| formula | symmetry | case | experiment | functional | remark | result |
|---|---|---|---|---|---|---|
| CoCl₂(10-14) with a single CoCl₂ unit added | - | reaction Co(py)* + pyridine(g) → Co(py)2* (py = pyridine) at the added Co atom (originally bonded to 4 Cl), simulation cell with a 1.49 nm² cross-section parallel to the surface | - | rev-vdW-DF2//r2SCAN+rVV10 | not checked against measurements | ΔE_uptake of the ligand -0.70 eV |
| C15 TaV₂ | - | - | a = 7.16 Å (diffraction) | r2SCAN | - | lattice constant a 7.101 Å |
| FeCl2(10-14) | - | reaction Fe(PMe3)2* + 2 Cl* → Fe vacancy + FeCl2(PMe3)2(g) at a top Fe atom (originally bonded to 5 Cl), 1.50 nm² cell | - | rev-vdW-DF2//r2SCAN+rVV10 | not checked against measurements; includes a rearrangement of the surface; its electronic state is in doubt; the vacancy's form may be peculiar to r2SCAN+rVV10 | E_des of the etch product 0.79 eV |
| Se-site P in free-standing 1T-PtSe₂ single layer | - | - | - | dielectric-dependent range-separated hybrid r2SCAN | such values missed their lab check | (+/0) CTL above the VBM 0.46 eV; (+/0) CTL below the CBM 2.01 eV; (+1/0) charge transition level relative to the vacuum level -5.98 eV; (0/-) CTL above the VBM 1.51 eV; (0/-) CTL below the CBM 0.96 eV; (0/-1) charge transition level relative to the vacuum level -4.93 eV |
| wurtzite AlN with B on 8.33% of the cation sites | - | (0001) film at -2% biaxial strain, one quasi-random Al44B4N48 cell, single domain | - | r2SCAN | not checked against measurements | piezoelectric tensor component e33 0.87 C/m²; piezoelectric tensor component e31 -0.64 C/m²; piezoelectric tensor component e15 -0.39 C/m²; effective e31 of a clamped film -0.87 C/m² |
| khatyrkite (CuAl₂) | - | sulfur substitutional on aluminum | - | r2SCAN | not checked against measurements | relaxation volume 1.5 Å^3; slope of the defect formation energy versus biaxial strain in the (001) plane (tensile positive) 59 meV/%; dE_f/dε (uniaxial stress ∥ [100], tensile ε > 0) 19 meV/% |
| clean Mo(110) surface | - | reaction [C5H7O2]* + MoO2Cl2 → Cl* + [C5H7O2]MoO2Cl* at a full inhibitor layer of acetylacetone (enol) (bound by Hacac → C5H7O2* + ½ H2; 3.3 per nm²), cell footprint 1.54 nm² | - | optB88-vdW//r2SCAN+rVV10 | not checked against measurements | ΔE, separated reactants → adsorbed products -0.53 eV |
| wurtzite AlN with 8.33% Zn and 4.17% V on the cation sublattice | - | 0 GPa, Al₄₂Zn₄V₂N₄₈ quasirandom supercell, single configuration | - | HSE06 | - | static dielectric tensor component ε_11 = ε_22 at constant strain (3 ∥ c) 8.61; ε_zz (static, z ∥ c) at constant strain 10.19 |
| Sn in place of one Ti atom 4.0 Å below the Al-terminated Al3Ti(110) surface | - | Sn relaxes off the site | - | BEEF-vdW on rescaled rev-vdW-DF2 geometries | the same calculation in rev-vdW-DF2 missed its lab check on pure metals | substitutional energy of Sn at the Ti site (reference states: crystalline α-Sn and Ti) 2.48 eV |
| Cl loss from Ta(CH₃)Cl* to give Ta(CH₃)* and Cl* on the N-terminated (10-11) facet of epsilon-TaN | - | - | - | r2SCAN+rVV10//rev-vdW-DF2 | the same calculation in rev-vdW-DF2 missed its lab check | activation energy from the adsorbed reactant 0.55 eV |
| trigonal Ta₂N | #162 | titanium interstitial defect | - | PBEsol on r2SCAN geometries | not checked against measurements; a lower, disordered structure isn't counted | E_sol(Ti) vs. bulk Ti 6.97 eV |
| nitrogen vacancy near the Si₃N₄/Si(001) interface | - | d = 0.1 Å into Si from interface 1, 3 bonded Si neighbours | - | HSE06 | one site in one model; this method missed its lab check | charge transition level above the Si VBM for 0 → -1, at the fixed geometry of the initial charge state 1.24 eV; Franck-Condon shift in the final state of the 0 → -1 charge transition 0.43 eV; charge transition level above the Si VBM for -1 → 0, at the fixed geometry of the initial charge state 0.38 eV; Franck-Condon shift in the final state of the -1 → 0 charge transition 0.42 eV; ΔQ (0/-1) 3.0 amu^½ Å |
| Ge–H bond scission by HF(aq) in the GeH(SiH₃)(OH)–H cluster model of SiGe | - | with 3 extra explicit water molecules and 1 M etchant, via an associative route | - | LC-ωPBE-D3(BJ)/SMD//B3LYP-D4 | this method missed its lab check; ωB97M-V's barriers for Ge and SiGe are far above those from measured etch rates | ΔG‡ at 25 °C (maximum rise in G from the reactants or any prior minimum) 130.8 kJ mol⁻¹; log₁₀(k_TST/s⁻¹) per bond (25 °C, [etchant] = 1 M) -10.1 |
| polar orthorhombic (Pca21) ZrO2 with Y on 6.25% of the cation sites and Nb on 6.25% of the cation sites | - | (001) film at 0% biaxial strain, one quasi-random Zr28Y2Nb2O64 cell, single domain, axis 1 the long one and 3 along the polarization as counted from fluorite | - | r2SCAN | not checked against measurements | d33,f along the film normal -4.32 pm/V |
| InGaZnO₄ (amorphous, 6.9 surface OH per nm²) | - | surface O atom (bonded to Ga and In, and to Zn of the adsorbate; 2.2 Å below the adsorbate-free surface's top heavy atom) beside intact adsorbed ZnCl2, at a coverage of 0.86/nm² | - | HSE06 ΔSCF on r2SCAN+rVV10 geometries | its lab check passed, but had no case like this; one small patch, and a learned potential made the glass; the surface is metastable, as it has a lower form; a bond of the surface opens | O 1s BE (vs. E_vac of the adsorbate-free surface, one-point calibration to experiment) 535.20 eV; O 1s core-level shift with respect to the substrate line 0.66 eV |
| F in place of one Al atom 2.4 Å below the Al(111) surface | - | F relaxes off the site | - | BEEF-vdW on rescaled rev-vdW-DF2 geometries | the same calculation in rev-vdW-DF2 missed its lab check on pure metals; metastable, as the impurity lies lower away from the site | reaction energy for substituting F for Al, consuming HF(g) and yielding ½ H₂(g) and Al(s) 0.16 eV; solute segregation energy (zero at the corresponding site 4.7 Å deep, negative where this site is more stable) -0.20 eV |
| amorphous In-Ga-Zn oxide (In:Ga:Zn = 3:1:2) | - | Zn atom (bonded to 4 O at 1.89 to 2.39 Å), defect-free, quenched sample 3 | - | r2SCAN | such values missed their lab check; a learned potential made the glass | ⁶⁷Zn quadrupolar coupling constant C_Q 41.4 MHz; quadrupole asymmetry parameter η 0.53 |
| the reaction (Cp)* → cyclo[CCHCHCHCH]* + H* on Si-terminated CoSi2(111) | - | - | - | harmonic transition-state theory on r2SCAN+rVV10//rev-vdW-DF2 | the same calculation in rev-vdW-DF2 missed its lab check on barriers | log₁₀ of the forward rate constant k_f (s⁻¹) at 200 °C 4.9; log₁₀ of the forward rate constant k_f (s⁻¹) at 300 °C 6.4; log₁₀ of the forward rate constant k_f (s⁻¹) at 400 °C 7.6; 300 °C reverse rate constant per site at unit coverages, log10(k/s⁻¹) 4.0 |
| otherwise H-covered Si(001)-2×1 | - | reaction SiHCl* → Si* + HCl(g) (elimination from an adsorbed fragment; the group's Cl leaves with one of its own H atoms) bridging neighbouring atoms of two dimers in one row (Si and Si), 2.36 nm² cell | - | r2SCAN+rVV10 | not checked against measurements; the reference surface relaxed to a lower form | activation energy E_a 2.46 eV; backward barrier from the adsorbed products 0.42 eV |
| gas-phase reaction SnMe(NMe2)3 + NH3 → Sn(NH2)(NMe2)3 + CH4 | - | - | - | PBE0-D3(BJ) | not checked against measurements | ΔH(298 K) of reaction -16.1 kJ mol⁻¹; ΔS of reaction at T = 298 K and p = 1 bar -12 J/(mol K) |
| a-InGaZnO (In:Ga:Zn = 3:1:1) with one O atom replaced by N | - | - | - | HSE06 | a learned potential made the glass; not checked against measurements, and a related check on crystals missed | standard deviation of the ε(+1/-1) transition level across defect sites 0.32 eV; standard deviation σ of the site-resolved (+1/-1) charge-state transition levels referenced to the valence-band maximum 0.29 eV |
| the gas-phase ion-pair formation e⁻ + ZrCpMe → ZrCp⁺ + CH3⁻ + e⁻ | - | - | - | CCSD(T)//ωB97X-D3(BJ) | not checked against measurements | 0 K thermochemical threshold energy 8.54 eV |
| Co2 cluster on Ta(110) | - | lowest-energy geometry found, no chemical reaction with the support | - | r2SCAN+rVV10 | this method missed its lab check; its magnetic state differs between methods | E_b = [n E_adatom/slab − E_cluster/slab − (n − 1) E_slab]/n 0.00 eV; energy to remove one atom from the cluster as an isolated adatom -0.01 eV; cluster binding energy per atom with respect to atoms in vacuum (> 0 if bound) 4.65 eV |
| amorphous phase of In-Ga-Zn-O with 5:1:3 cation stoichiometry | - | O atom (bonded to 2 In and 1 Ga; 3.02 Å from the defect) at an O vacancy holding two H (charge 0; as two H on metals; the missing O was bonded to 3 In and 1 Ga; nearest metals Ga at 1.9 Å, In at 2.3 Å, In at 2.3 Å, In at 2.4 Å and In at 3.5 Å) | - | r2SCAN | such values missed their lab check; a learned potential made the glass | ¹⁷O quadrupole coupling C_Q (eQV_zz/h) 5.99 MHz; quadrupole asymmetry parameter η 0.39 |
| reactant complex of the gas-phase ligand exchange MoO2Br2 + SiH3N(CH3)2 → MoO2(N(CH3)2)Br + SiH3Br | - | multiplicity: singlet | - | ωB97X-D3(BJ) | - | S − S(separated reactants) at 298 K and 1 bar -198.9 J/(mol K); net Hirshfeld charge on the first reactant moiety -0.19 e |
| bilayer of a-HfO₂ on top of a-SiO₂ | - | O atom (bonded to 2 Si at 1.63 to 1.64 Å with an angle of 132°; 6.9 Å from the defect's centre; 6.0 Å into the amorphous SiO2 from the interface) at interstitial H (charge -1; 3.0 Å into the amorphous SiO2 from the interface) in a stack | - | PBEsol ΔSCF on HSE06 geometries | atoms' shifts narrowly missed their lab check; one small model of the interface; includes a wider rearrangement of the stack; includes this model's interface dipole | O 1s XPS peak shift toward higher binding energy from the average position inside the amorphous HfO₂ before the defect is introduced 1.57 eV; O 1s ΔBE (initial-state part, ref. mean BE inside a-HfO₂ without the defect) 0.05 eV; final-state contribution to the O 1s core-level shift relative to the mean line inside defect-free amorphous HfO₂ 1.52 eV |
| LuNiP | P63/mmc | r2SCAN structure | - | r2SCAN with spin–orbit coupling | - | average carrier speed at the Fermi level 4.99 ×10⁵ m/s |
| amorphous In-Ga-O with In:Ga = 1:1 | - | Ga atom (bonded to 5 O at 1.89 to 2.14 Å), melt-quench model no. 4, without defects | - | r2SCAN | such values missed their lab check; a learned potential made the glass | C_Q(⁷¹Ga) -18.0 MHz; quadrupole asymmetry parameter η 0.68 |
| gaseous SiClBr2 | - | name: dibromochlorosilyl radical | - | ωB97X-D3(BJ) | - | zero-point energy 0.117 eV |
| reaction AlHBr(a) → AlH(a) + Br(a) on Al-terminated γ-TiAl(110) | - | - | - | rev-vdW-DF2 | - | Al–Br distance in the transition state, breaking bond 3.27 Å; TS imaginary mode frequency with a frozen slab (absolute value) 36 1/cm; net adsorbate charge at the transition state from Bader analysis -0.88 e; zero-point energy correction to the forward activation energy -0.03 eV |
| clean m-HfO₂(-111) | - | surface O atom (bonded to 2 Hf, and to Si of the adsorbate; 0.1 Å above the adsorbate-free surface's top heavy atom) beside reacted SiF4 (split into F3Si (on Hf and O) and F (on Hf)), at a coverage of 0.76/nm² | - | r2SCAN on r2SCAN+rVV10 geometries | other products may be lower | O Bader charge (ground state) -1.51 e; QTAIM charge of O in the presence of the core hole, including the hole's charge -0.87 e |
| one additional O atom incorporated in an amorphous Ta₅₀C₂₅N₂₅ matrix | - | one structural model, bottleneck (highest saddle) of the easiest percolating pathway, distances to Ta: 1.94, 2.16, 2.17 Å, zero-point energy neglected | - | PBEsol on rescaled r2SCAN geometries | not checked against measurements; a most stable site has a host atom moved to another place, and a lower one may have been missed; for H in metallic glasses such barriers are mostly above the measured ones; a learned potential made the glass | E_a,diff 2.56 eV |